## FeS (P42/mnm)
r²SCAN results
largest local moment: 3.08 μ_B
saturation magnetic polarisation J$_s$: 0.00 T
abs((N_↑ − N_↓)/(N_↑ + N_↓)) at E$_F$: 0.0 %
E(lowest non-FM order) − E(FM): -196 meV per magnetic atom
experiment: FeS (P-62c): ordered moment = 3.21 μB (for Fe)

## ScHCl (R-3m)
vdW-DF3-opt2 results
ρ$_{calc}$: 2.98 g/cc
formation energy with respect to competing phases: -82 meV per atom
DOS at E$_F$: 0.22 per eV per atom